First-principles data

Calculations on CsCl-type ScCu with PET-OMAD-S (machine-learned potential) yield a cell volume per atom of 16.5 A^3/atom. Measurements on ScCu (Pm-3m) find a volume of 17.26 Å³/atom (diffraction).
With GGA-PBEsol, we obtain for GaInSe3 [R32] a cell volume per atom of 23.3 A^3/atom.
Calculations on Ga2ZnS4 [Ama2] with GGA-PBEsol yield a cell volume per atom of 20.7 A^3/atom.
Calculations on In2SbAsSeTe5 [Pm] with PBE+D3(BJ) yield a cell volume per atom of 28.7 A^3/atom.
With DFT-LDA, we obtain for ZrSi2Ge3 [I-4m2] a cell volume per atom of 23.2 A^3/atom.
Calculations on Sn2HfPb3S9 [Cmmm] with GGA-PBEsol yield a cell volume per atom of 24.8 A^3/atom.
With WC, we obtain for LiIn4F5 [R-3m] a cell volume per atom of 15.5 A^3/atom.
Calculations on LuScO3 [R-3c] with GGA-PBE yield a cell volume per atom of 13.7 A^3/atom.